Compound; Symmetry; Theory; Result; measured
cubic H2 Rh1 Tb1; Fm-3m, #225; r2SCAN meta-GGA; mean atomic volume 11.6 Å3/atom; -
tetragonal N2 Pb1 Th2; I4/mmm, #139; r2SCAN meta-GGA; energy relative to competing phases -24 meV per atom; -
monoclinic S3 Sc2; C2/m, #12; HSE06, of the electrons alone, at long wavelengths; "refractive index n 2.534; optical anisotropy Δn 0.093"; -
hexagonal Br3 K1 Mg1; P6₃/mmc, #194; r2SCAN+rVV10; "density 3.39 g/cm³; energy relative to competing phases 40 meV per atom; atomization energy per atom 3.24 eV per atom"; -
hexagonal K1 N1 O3; P6₃/mmc, #194; r2SCAN meta-GGA; net spin moment 0.00 μB per atom; -
Sr2Cu2I; P-6m2; GGA-PBEsol; electrical resistivity at 300 K 19.7 uOhm cm; -
SrNbO3; Pnma; r2SCAN meta-GGA; mean atomic volume 13.1 Å3/atom; volume = 13.07 Å³/atom (diffraction)
β-Na₂S₂; -; DD-RSH-CAM; offset of the lowest direct gap above the band gap calculated with DD-RSH-CAM 0.00 eV; -